DFT results

Mg2 Se4 Si1 (No. 227) was studied in PBEsol, where its average volume per atom equals 22 Å³/atom.
Within PBE, TiF2 (titanium difluoride) (No. 225) is found to have a maximum local spin moment of 1.699 μ_B.
Ti (Fm-3m) was studied in MEAM (force field), where its total energy relative to the hexagonal close-packed (A3) phase equals 11.14 meV/atom.
L12 Ni3Ge (No. 221) (under 8 GPa pressure) was studied in PBEsol, where its lattice parameter along the a axis equals 3.486 Å, its theoretical density equals 9.753 g/cm³, its mean nearest-neighbor separation equals 2.465 Å, its shortest Ni–X distance (X in the first shell) equals 2.465 Å, its longest center-to-vertex distance in the Ni coordination polyhedron equals 2.465 Å and its (V − V_0)/V_0 equals -3.315 %. Experimentally, Ni3Ge (ordered Cu3Au type, Pm-3m) at ambient pressure has a = 3.57 Å.
Within RPBE, Ge1 S1 Se1 Sn1 (No. 160) (+1.5% isotropic strain within the (0001) plane) is found to have an average volume per atom of 27 Å³/atom.
Al1 In1 O3 (No. 160) (-1% isotropic strain within the (0001) plane) was studied in PBEsol, where its average volume per atom equals 11 Å³/atom.
Within HSE06@PBE, N2 Sr2 Zn1 (No. 139) (+2.25% (001) biaxial strain, out-of-plane dimension fixed) is found to have a calculated band gap of 1.7 eV.
Within PBEsol, zinc-blende GaP (F-43m) is found to have a Voigt-Reuss-Hill Poisson ratio ν_VRH of 0.242, a polycrystalline longitudinal sound velocity of 6.122 km s⁻¹, a transverse sound velocity v_t of the polycrystalline aggregate of 3.573 km s⁻¹ and a θ_D from the mean sound velocity of 434.1 K. Experimentally, it has a Poisson's ratio of 0.305 (298 K), a longitudinal speed of sound of 6.32 km/s (298 K), a transverse speed of sound of 3.75 km/s and a Debye temperature of 446 K (300 K).
Ga1 In2 (No. 225) was studied in r²SCAN, where its density of electronic states g(E) within roughly 0.2 eV on either side of the Fermi level equals 0.494 states/eV per atom, its ħω_p (directional average) equals 8.620 eV and its orientation-averaged ρλ product equals 8.616 10⁻¹⁶ Ω m².
Within PBE, InSb (indium antimonide) (under 4 GPa pressure) (remark: without LO-TO splitting) is found to have a highest-frequency Γ mode without LO–TO splitting of 186 cm-1. As measured, InSb (zincblende, F-43m) at ambient pressure has a highest zone-centre phonon of 179.6 cm⁻¹ (300 K, polarized micro-Raman).
Ir2P (diiridium phosphide) (No. 225) was studied in PBE, where its heat of formation equals -0.4 eV atom⁻¹.
CdTe (cadmium telluride) (-1.2% isotropic strain within the (001) plane) was studied in PBE, where its average volume per atom equals 36 Å³/atom. When unstrained CdTe (F-43m) is measured, the volume is 34.01 Å³/atom (diffraction).
Within PBEsol, α-molybdenum diboride (under 12 GPa pressure) is found to have a lowest zone-center optical phonon frequency (negative if imaginary) of 323.7 cm-1.
Ti2CGe MAX phase (P63/mmc) was studied in PBEsol, where its e-ph resistivity at 300 K (I ∥ ab) equals 14.98 μΩ-cm, its ρ_ph(300 K) along c equals 18.91 μΩ-cm, its electron-phonon mass enhancement parameter λ equals 0.324 and its electron mean free path at 300 K equals 8.741 nm. Measurements on it find a resistivity of 30 μΩ cm (211 MAX phase, 300 K).
K3AuO (Pm-3m) was studied in PBE0@PBE, where its calculated smallest direct gap equals 2.662 eV.
Within PBEsol, Si (silicon) (under 6 GPa pressure) is found to have a lattice parameter along the a axis of 5.333 Å, a theoretical density of 2.459 g/cm³, a mean nearest-neighbor separation of 2.309 Å, a shortest Si–X distance (X in the first shell) of 2.309 Å, a longest center-to-vertex distance in the Si coordination polyhedron of 2.309 Å and a (V − V_0)/V_0 of -5.514 %. Experiment gives Si (cubic (FCC lattice), Fd-3m) at ambient pressure a = 5.431 Å. Experiment gives Si (diamond type, Fd-3m) at ambient pressure a density of 2.33 g/cm³.